With SCAN, we obtain for calcium nitride hydride (Ca2NH) (space group #166) a calculated lowest direct bandgap of 2.277 eV.
Experiment gives ZnF2 (P42/mnm) at ambient pressure a band gap of 7.0 eV. Calculations on rutile ZnF2 (space group P42/mnm) (at 6 GPa) with HSE06@PBE yield a calculated lowest direct bandgap of 6.181 eV.
When In0.5Ga0.5N (alloy, wurtzite, P63mc) is measured, the band gap is 1.75 eV (film, 295 K, optical absorption). With GW (G0W0@PBEsol), we obtain for InGaN2 (space group R3m) (+1.5% uniaxial strain along [0001]) a calculated lowest direct bandgap of 0.775 eV.
With PBE, we obtain for antifluorite lithium telluride ([111] axis strained by +2.4%, remaining dimensions unchanged) a calculated lowest direct bandgap of 3.002 eV.